Simulation summary

compound; symmetry; system; experimental value; functional; remark; atomic volume [Å³/atom]
orthorhombic W6ReMo; #47; (2,2) superlattice; -; DFT (PBE); -; 16
orthorhombic ZrTaW; #74; -; -; DFT (r2SCAN); -; 19
orthorhombic SrGaSi; #53; (2,2) superlattice; -; DFT (PBE); -; 24
orthorhombic InAl3As2P2; #25; (2,2) superlattice; -; DFT (r2SCAN); -; 23
rhombohedral PdCl2; #166; -; PdCl2 (Pnnm): volume = 23.33 Å³/atom (diffraction); DFT (LDA); -; 19
tetragonal SbTe4; #124; -; -; PET-OMat-S (machine-learned potential); -; 34
monoclinic Ni2AgCuSn4; #10; -; -; DFT (PBE); -; 20
monoclinic Na4SiGeO6; #8; (2,2) superlattice; -; DFT (LDA); -; 13
trigonal SnGeSi6; #156; (1,1) superlattice; -; DFT (LDA); -; 21
orthorhombic HfVSiGe; #25; -; -; MACE-MPA-0 (machine-learned potential); doubtful: it relaxed to a cell whose proportions differ from the given one's by over 8%; 17
orthorhombic Sc2TaNbO8; #65; (2,2) superlattice; -; DFT (r2SCAN); -; 12
orthorhombic LaThZn4; #51; (2,2) superlattice; -; MACE-MPA-0 (machine-learned potential); -; 22
Pt3PdSi2Ge2; P1; 2 + 2 superlattice; -; PET-OMat-S (machine-learned potential); -; 16
orthorhombic CoPtNi; #44; -; -; PET-OMat-S (machine-learned potential); -; 13
MgO; F-43m; -; MgO (Fm-3m): volume = 9.34 Å³/atom (diffraction); DFT (PBEsol); -; 12
hexagonal NbCrAlC; #186; -; -; DFT (LDA); -; 12
trigonal Co2PdPtNi2; #156; (1,1) superlattice; -; DFT (PBEsol); -; 12
Ti2AgCu; P4mm; -; -; DFT (PBE); -; 16
tetragonal Pb2GeSi; #115; -; -; DFT (PBEsol); -; 30
tetragonal Fe2Rh2N; #123; -; -; DFT (PBE); -; 12
orthorhombic Cd2Sn2SSe2Te; #25; (4,4) superlattice; -; DFT (LDA); -; 24
Ga2AlBP4; Pm; -; -; PET-OMAD-S (machine-learned potential); -; 18
orthorhombic HfZrO4; #51; (2,2) superlattice; -; PET-MAD-S 1.6 (machine-learned potential); -; 14
LiSc; P4/nmm; 2 + 2 superlattice; -; DFT (LDA); -; 21
tetragonal AlInB2Sb4; #115; (2,2) superlattice; -; DFT (PBE); -; 25
trigonal InGaAl2N4; #156; (2,2) superlattice; -; DFT (PBEsol); -; 12
monoclinic Al3Ga3P4As2; #8; (2,2) superlattice; -; MACE-MPA-0 (machine-learned potential); -; 22
orthorhombic AsSI; #62; -; -; rev-vdW-DF2; -; 27
orthorhombic CrMo; #65; (1,1) superlattice; -; DFT (PBEsol); -; 13
CoPd; R-3m; 1 + 1 superlattice; -; DFT (PBE); -; 13
Hf2Ti2CN; I-4m2; 1 + 1 superlattice; -; PET-OMAD-S (machine-learned potential); -; 14
hexagonal Co2SSe; #187; -; -; MACE-MPA-0 (machine-learned potential); -; 14